First-principles data

When In₃GaSe₃S (Cm, no. 8) (uniaxial [001] strain of +0.5%) is calculated with HSE06+D3(BJ), the volume is 26.3 Å³ per atom.
We ran DFT-PBEsol on Ti₂BC (Amm2, no. 38) and found that its volume is 9.6 Å³ per atom.
When HfWS₂Te₂ (P3m1, no. 156) is calculated with rVV10, the volume is 24.8 Å³ per atom.
When Tl₂Au₂Se₃S (Amm2, no. 38) is calculated with DFT-PBEsol, the volume is 25.5 Å³ per atom.
When In₄Pd₄BiSb₃ (P-43m, no. 215) is calculated with AM05, the volume is 22.6 Å³ per atom.
When cesium hexafluorobromate (CsBrF₆) (R-3m, no. 166) ((11-20) in-plane biaxial strain of +2.25%) is calculated with r2SCAN+D4, the volume is 18.9 Å³ per atom. Measurements on unstrained CsBrF6 (R-3) find a volume of 17.48 Å³/atom (diffraction).
When zinc-blende mercury telluride ((110) in-plane biaxial strain of +1.5%) is calculated with PBEsol+SOC, the volume is 35.0 Å³ per atom. Measurements on unstrained HgTe (F-43m) find a volume of 33.85 Å³/atom (diffraction).
We ran vdW-DF2 on In₂Ga₂PAs₃ (P3m1, no. 156) (uniaxial [0001] strain of +3.6%) and found that its volume is 29.5 Å³ per atom.
We ran DFT-r2SCAN on Mg2Sc6CO (Fm-3m) and found that its volume is 18.8 Å³ per atom.
We ran N12 on AlB₂P₂As (Imm2, no. 44) (2.5 GPa) and found that its volume is 14.3 Å³ per atom.
When Ni₃PdC (Pm-3m, no. 221) is calculated with HISS, the volume is 10.5 Å³ per atom.
When CaMgBiBr (R-3m, no. 166) is calculated with rVV10, the volume is 30.9 Å³ per atom.
We ran PET-MAD-S 1.6 (machine-learned potential) on magnesium indium selenide (MgIn₂Se₄) (I-42m, no. 121) and found that its volume is 28.7 Å³ per atom.
When SnGe₅Si₂ (Pmm2, no. 25) is calculated with DFT-HSE06, the volume is 23.5 Å³ per atom.
We ran TPSS on orthorhombic osmium diboride ((001) in-plane biaxial strain of +2%) and found that its volume is 9.4 Å³ per atom. In the lab, unstrained OsB2 (Pmmn) shows a volume of 9.14 Å³/atom (diffraction).
We ran DFT-HSE06 on HfPb₂ (P2₁/m, no. 11) and found that its volume is 25.0 Å³ per atom.